DFT results

| crystal | symmetry | case | method | remark | result | lab value |
|---|---|---|---|---|---|---|
| hexagonal ZrMoN2 | P-6m2 | applied [1-100]–[11-20] shear of +1.5% | DFT-PBEsol | - | density of states within about 0.2 eV of the Fermi level 0.532 states/eV per atom; energy relative to the unstrained cell 1.111 meV/atom; shear stress 2.222 GPa | - |
| monoclinic HfMoSe4 | P2/m | - | DFT-PBE | - | density of states within about 0.2 eV of the Fermi level 0.590 states/eV per atom | - |
| monoclinic HfWTi2Si4 | Pm | +0.8% strain applied along the [100] axis | DFT-PBEsol | - | density of states within about 0.2 eV of the Fermi level 0.550 states/eV per atom; energy relative to the unstrained cell 0.655 meV/atom; uniaxial stress, positive in tension 2.099 GPa | - |
| V2SeS | P-6m2 | - | DFT-r2SCAN | - | density of states within about 0.2 eV of the Fermi level 0.820 states/eV per atom; mean Fermi velocity 3.171 10⁵ m/s | - |
| tetragonal LiZnSb | P4/nmm | - | DFT-PBE | doubtful | density of states within about 0.2 eV of the Fermi level 0.080 states/eV per atom | - |
| hexagonal Ti3Co3Ge2Si | P-6 | under 12 GPa pressure | DFT-PBEsol | - | density of states within about 0.2 eV of the Fermi level 0.719 states/eV per atom | - |
| tetragonal In2NSb | P-4m2 | - | DFT-PBE | doubtful | density of states within about 0.2 eV of the Fermi level 0.396 states/eV per atom; mean Fermi velocity 5.438 10⁵ m/s | - |
| PtGe2 | Pnnm | +1% biaxial strain in the (001) plane | DFT-r2SCAN | - | density of states within about 0.2 eV of the Fermi level 0.355 states/eV per atom; energy relative to the unstrained cell 2.517 meV/atom; mean in-plane stress, positive in tension 2.268 GPa | - |
| rhombohedral InGaAs2 | R-3m | - | TPSS | - | density of states within about 0.2 eV of the Fermi level 0.574 states/eV per atom; mean Fermi velocity 7.458 10⁵ m/s | - |
| hexagonal NbN | P63mc | - | rSCAN | - | density of states within about 0.2 eV of the Fermi level 0.266 states/eV per atom; mean Fermi velocity 3.317 10⁵ m/s | - |
| A15 Mo3Ga | Pm-3n | - | DFT (LDA) | - | density of states within about 0.2 eV of the Fermi level 0.432 states/eV per atom | - |
| monoclinic GeSn3 | C2/m | under 2 GPa pressure | DFT (LDA) | - | density of states within about 0.2 eV of the Fermi level 0.077 states/eV per atom | - |
| rhombohedral MgPt | R-3m | - | DFT-PBEsol | - | density of states within about 0.2 eV of the Fermi level 0.455 states/eV per atom; mean Fermi velocity 7.922 10⁵ m/s; energy relative to the P213 structure 125.1 meV/atom | - |
| rhombohedral TaNbCN | R3m | - | DFT-PBE | - | density of states within about 0.2 eV of the Fermi level 0.292 states/eV per atom; mean Fermi velocity 7.681 10⁵ m/s | - |
| BaTi2Sb2S | P4/mmm | +1.6% uniaxial strain along [001] | DFT-PBE | - | density of states within about 0.2 eV of the Fermi level 0.900 states/eV per atom; spin polarisation near the Fermi level 28.39 %; largest spin moment on one atom 0.511 μB | - |
| rocksalt HfC | - | - | DFT-PBE | - | density of states within about 0.2 eV of the Fermi level 0.141 states/eV per atom; shear modulus (Hill average) 184.8 GPa; Young's modulus (Hill average) 441.5 GPa; elastic constant C11 513.9 GPa; elastic constant C12 104.2 GPa; elastic constant C44 172.6 GPa | shear modulus = 193 GPa (B1 NaCl), Young's modulus = 462 GPa (polycrystal, 298 K, C/Hf 0.967, adjusted to zero porosity), C11 = 500 GPa, C12 = 114 GPa (B1 NaCl, 298 K), C44 = 180 GPa |
| L12 TiPd3 | - | - | DFT (LDA) | doubtful | density of states within about 0.2 eV of the Fermi level 0.314 states/eV per atom | - |
| CsCl-type HfRu | - | - | RPBE | - | density of states within about 0.2 eV of the Fermi level 0.234 states/eV per atom; mean Fermi velocity 6.601 10⁵ m/s; shear modulus (Hill average) 93.55 GPa; Young's modulus (Hill average) 240.4 GPa; elastic constant C11 352.1 GPa; elastic constant C12 103.7 GPa | - |
| orthorhombic ScHf2Nb | Pmm2 | - | DFT-PBE | - | density of states within about 0.2 eV of the Fermi level 0.941 states/eV per atom; mean Fermi velocity 2.898 10⁵ m/s | - |
| rhombohedral CrTiCN | R3m | -1% (0001) biaxial strain | WC | not the ground state | density of states within about 0.2 eV of the Fermi level 0.753 states/eV per atom; mean Fermi velocity 2.170 10⁵ m/s; spin polarisation near the Fermi level 39.97 %; largest spin moment on one atom 1.245 μB | - |
| orthorhombic PdAuSn8 | C222 | applied [001]–[100] shear of +3.38% | RPBE | doubtful | density of states within about 0.2 eV of the Fermi level 0.432 states/eV per atom | - |
| WC-type VN | - | - | WC | doubtful | density of states within about 0.2 eV of the Fermi level 0.144 states/eV per atom | - |
| 1T-PtSe2 | P-3m1 | - | DFT-r2SCAN | doubtful | density of states within about 0.2 eV of the Fermi level 0.191 states/eV per atom; mean Fermi velocity 4.265 10⁵ m/s | - |
| orthorhombic CoNbSi2 | Pmmm | with the lattice vectors of CoVSi2 | DFT-r2SCAN | - | density of states within about 0.2 eV of the Fermi level 0.524 states/eV per atom; mean Fermi velocity 3.342 10⁵ m/s; largest spin moment on one atom 0.000 μB | - |
| monoclinic IrCo | Pm | -2% (010) biaxial strain | DFT-PBE | - | density of states within about 0.2 eV of the Fermi level 1.301 states/eV per atom; spin polarisation near the Fermi level -12.53 %; largest spin moment on one atom 1.602 μB; energy relative to the unstrained cell 17.83 meV/atom; mean in-plane stress, positive in tension -11.39 GPa | - |
| HfNbN2 | P-6m2 | - | DFT-r2SCAN | - | density of states within about 0.2 eV of the Fermi level 0.332 states/eV per atom; mean Fermi velocity 4.660 10⁵ m/s | - |
| trigonal Zr2NbN3 | P-3m1 | - | DFT-r2SCAN | - | density of states within about 0.2 eV of the Fermi level 0.344 states/eV per atom | - |
| orthorhombic TiWO5 | Amm2 | +1.5% (100) biaxial strain | DFT (LDA) | - | density of states within about 0.2 eV of the Fermi level 0.087 states/eV per atom; energy relative to the unstrained cell 9.117 meV/atom; mean in-plane stress, positive in tension 7.397 GPa | - |
| tetragonal NbWO5 | I4mm | under 20 GPa pressure | DFT-PBE | - | density of states within about 0.2 eV of the Fermi level 0.175 states/eV per atom | - |
| La2FeAlO6 | R-3 | +1.6% biaxial strain in the (0001) plane, other dimensions held | DFT-PBEsol | doubtful: the run may have ended in a false, metastable or unconverged electronic or spin state | density of states within about 0.2 eV of the Fermi level 0.532 states/eV per atom; spin polarisation near the Fermi level -99.99 %; largest spin moment on one atom 0.889 μB; energy relative to the unstrained cell 7.276 meV/atom | - |
| tetragonal ZrAuPb2 | P4/nmm | - | LAK | - | density of states within about 0.2 eV of the Fermi level 0.523 states/eV per atom | - |
| rhombohedral RuIr | R-3m | - | DFT-r2SCAN | - | density of states within about 0.2 eV of the Fermi level 0.880 states/eV per atom; mean Fermi velocity 7.134 10⁵ m/s | - |